Simulation summary

barium molybdenum fluoride (BaMoF6) in R-3, (11-20) facet, 15.9 Å slab by r²SCAN (remark: doubtful: the smearing may have much effect on the result) -> ionization potential 4.96 eV
AlSiO3, (10-10) film, around 8 Å in thickness, indices relative to the ordered structure's axes by optB88-vdW -> ionization potential 6.19 eV
AISe (AgInSe2) in R3m, (11-20) facet, 8.6 Å slab by PBEsol -> ionization potential 5.45 eV
hafnium tin selenide (HfSn2Se6) in P-31m, sheet, 1-layer by LDA -> ionization potential 6.21 eV
AgInSeTe(11-20) surface in R3m, 6.7 Å slab by PBEsol -> ionization potential 5.14 eV
Pd2SeS3 in Pc, sheet, N = 2 layers by HISS -> ionization potential 6.09 eV
ZrTiO4 in C2/m, (001) surface, 7.2 Å film by r²SCAN -> ionization potential 6.44 eV
HgGa4P4Se in R3m, (11-20) surface, 7.8 Å film by HISS+SOC -> ionization potential 6.16 eV
rubidium lithium aluminum fluoride (Rb2LiAlF6) in P-3m1, (11-20) facet, 11.7 Å slab by PBEsol -> ionization potential 7.30 eV
Cs2SnBr4I2(100) surface in I4/mmm, 11.9 Å slab by HSE06 -> ionization potential 6.99 eV
cadmium monosulfide (CdS) in P42/mnm, (101) facet, 10.7 Å slab by PBEsol -> ionization potential 6.00 eV [experimental value: CdS (P63mc): ionisation energy 7.26 eV (photoemission)]
MgCdSSe(100) surface in Pmn21, 6.2 Å slab by r2SCAN+rVV10 -> ionization potential 6.21 eV